First-principles data

In the lab, HInO2 (Pmn21) shows a volume of 9.80 Å³/atom (diffraction). We ran DFT-r2SCAN on HInO<sub>2</sub> [Pnnm] and found that its volume is 9.8 Å³/atom.
We ran r2SCAN+rVV10 on LaScTe<sub>2</sub> [R3m] and found that its electrons per atom (filled shells, La 5d) is 2.3, its band centre from the Fermi level (filled shells, La 5d) is -2.72 eV, its electrons per atom (filled shells, La 4f) is 0.2, its band centre from the Fermi level (filled shells, La 4f) is -2.40 eV, its electrons per atom (filled shells, Sc 3d) is 1.9 and its band centre from the Fermi level (filled shells, Sc 3d) is -2.87 eV.
When Ca(OH)Br [P63mc] is calculated with DFT-r2SCAN, the electron density of states mass is 0.37 m_e, the effective density of conduction states at 300 K is 5.7e+18 per cm³, the distance to the next conduction band is 0.80 eV, the hole mass is 2.1 m_e, the hole density of states mass is 4.0 m_e and the effective density of valence states at 300 K is 2e+20 per cm³.
When Ge<sub>4</sub>Ir<sub>3</sub>La<sub>2</sub>Ni [P-4m2] is calculated with DFT-r2SCAN, the nearest neighbours (Ir–Ge) is 2.48 Å, the nearest neighbours (Ni–Ge) is 2.49 Å and the nearest neighbours (La–Ir) is 3.26 Å.
When La4Co2Ag5 [P2/m] is calculated with DFT-r2SCAN, the magnetisation is 0.049 T and the spin polarisation at Fermi level is -19 %.
When AsBiMg<sub>2</sub>Na<sub>2</sub> [P4mm] is calculated with r2SCAN shifted to the HSE06 gap + spin-orbit coupling, the refractive index at 589 nm (across c) is 3.59 and the refractive index at 589 nm (along c) is 3.41.
When F<sub>12</sub>H<sub>3</sub>O<sub>2</sub>Pd<sub>2</sub> [P-1] is calculated with r2SCAN+rVV10, the net moment is 0.05 μB/atom.
When BaMg2Sn2 [I4/mmm] is calculated with DFT-r2SCAN, the reflectance (450 nm) is 49 %, the reflectance (550 nm) is 53 %, the reflectance (633 nm) is 52 % and the reflectance (650 nm) is 51 %.